Computed values

Task: estimate the rev-vdW-DF2 result for a two-dimensional crystal of tetragonal CdPb3O4 [No. 99] (1L nanosheet).
Answer: energy of cleavage 0.31 J/m²

Task: estimate the GGA-PBE result for a film, in (010) orientation, of InSn (~10 Å slab cut parallel to {110} of the cubic parent structure, with Cd occupying the outermost In sites).
Answer: calculated electronic band gap 0.00 eV

Task: estimate the GGA-PBE result for the (110) surface of Cr [Im-3m] (16.1 Å film) (remark: doubtful).
Answer: ⟨dNN⟩ 2.430 angstrom, film thickness (nucleus to nucleus) 13.95 angstrom and minimum atomic pair distance r_min 2.394 angstrom

Task: estimate the SCAN result for monoclinic HfTa2Ge4Si2 [No. 3] (remark: doubtful: it includes the strain energy of another functional's geometry).
Answer: formation energy per atom -0.35 eV/atom

Task: estimate the r²SCAN result for a neutral La vacancy in trigonal La2O2Se [No. 164] (30-atom simulation cell) (remark: doubtful: the moment doesn't fit the electron count, so bands are partly filled on this k-mesh).
Answer: total spin magnetic moment of the cell 2.086 Bohr magnetons and largest local spin magnetic moment μ_spin 0.340 Bohr magnetons

Q: What does GGA-PBE give for rhombohedral ordered GaP0.6As0.4 [No. 160]?
A: The V/N is 22.0 Å^3/atom.

Q: What does PET-MAD-S 1.6 (machine-learned potential) give for rhombohedral MgPbSSe [No. 160]?
A: The bulk modulus B is 58 GPa.

Task: estimate the BLYP result for trigonal MgCdZnTe3 [No. 156].
Answer: calculated maximum bandgap in the neighbourhood of the Fermi energy 0.913 eV and calculated gap between the highest occupied and lowest unoccupied levels 0.913 eV

Task: estimate the SCAN result for the (010) surface of InGaN2 [Cm] (6.7 Å film).
Answer: CBM depth below vacuum 4.59 eV

Task: estimate the SevenNet-0 (machine-learned potential) result for orthorhombic IrMoO5 [No. 38].
Answer: V/N 13.7 Å^3/atom

Task: estimate the DFT-LDA result for a neutral As-on-Ga antisite in CuPt-ordered GaAlAs2 [R3m] (28-atom cell, from the pure elements) (remark: doubtful: it includes the strain energy of another functional's geometry).
Answer: ΔEf 1.78 eV

Q: What does r²SCAN give for a neutral Ga vacancy (site 2 of 2) in defect chalcopyrite ZnGa2S4 (35-atom simulation cell)?
A: The mean outward NN displacement Δr around the defect is -0.027 angstrom and the largest displacement of a host atom is 0.062 angstrom.

As measured, Ga0.25Al0.75N (alloy, wurtzite, P63mc) has a band gap of 5.25 eV (film, 300 K, deep-UV photoluminescence).
Task: estimate the GGA-PBEsol result for Al-site Sc (site 2 of 3) in monoclinic ordered Ga0.25Al0.75N [No. 6] (Sc doping level: 16.7%).
Answer: calculated maximum bandgap in the neighbourhood of the Fermi energy 3.370 eV and calculated gap between the highest occupied and lowest unoccupied levels 3.370 eV

Q: What does GGA-PBEsol give for monoclinic ordered MgS0.5Te0.25Se0.25 [No. 6]?
A: The V/N is 25.8 Å^3/atom.

Task: estimate the GGA-PBE result for the tetragonal AgGaS2(110) surface (10.2 Å thin film).
Answer: ⟨dNN⟩ 2.330 angstrom, film thickness (nucleus to nucleus) 9.217 angstrom and minimum atomic pair distance r_min 2.187 angstrom

Q: What does EAM (force field) give for monoclinic NiAgCu4 [No. 8] (remark: doubtful: it relaxed to a cell whose proportions differ from the given one's by over 8%)?
A: The bulk modulus B is 89 GPa.

Task: estimate the GGA-PBE result for the (010) surface of NbMo [Cmmm] (4.5 Å film).
Answer: D(E) averaged from about 0.2 eV below to about 0.2 eV above EF 1.264 states/eV per atom

Task: estimate the MS2 result for the rhombohedral Ta2CAl(11-20) surface [No. 166] (9.2 Å thin film).
Answer: D(E) averaged from about 0.2 eV below to about 0.2 eV above EF 0.527 states/eV per atom

Q: What does AM05 give for LaYN2 [P4/mmm] (remark: doubtful: it includes the strain energy of another functional's geometry)?
A: The mixing energy relative to LaN and YN in the Fm-3m structure is 86.67 meV per atom.

Q: What does GGA-PBEsol give for Cs-site Ba in trigonal CsAu3O2 [No. 164] (Ba doping level: 16.7%)?
A: The cell length a is 5.846 angstrom, the c-axis length is 4.934 angstrom, the mean dopant-site bond length (CN = 18) is 3.812 angstrom and the change in average atomic volume is -3.079 %.

Q: What does r²SCAN give for the rhombohedral Fe3Ni2(0001) surface [No. 166] (12.1 Å thin film)?
A: The calculated electronic band gap is 0.00 eV.

Q: What does GGA-PBE give for the tetragonal WTiO4(100) surface [No. 119] (5.9 Å thin film)?
A: The E_surf is 1.17 J/m².

Q: What does GGA-PBEsol give for the (111) surface of L12 Fe3Ni [Pm-3m] (4.0 Å film)?
A: The ⟨dNN⟩ is 2.469 angstrom, the film thickness (nucleus to nucleus) is 2.119 angstrom and the minimum atomic pair distance r_min is 2.469 angstrom.

Task: estimate the GGA-PBE result for Cd-site Li in defect chalcopyrite CdGa2Te4 (1 of 5 replaced).
Answer: cell length a 6.230 angstrom, c-axis length 11.95 angstrom, mean dopant-site bond length (CN = 4) 2.772 angstrom and change in average atomic volume -1.147 %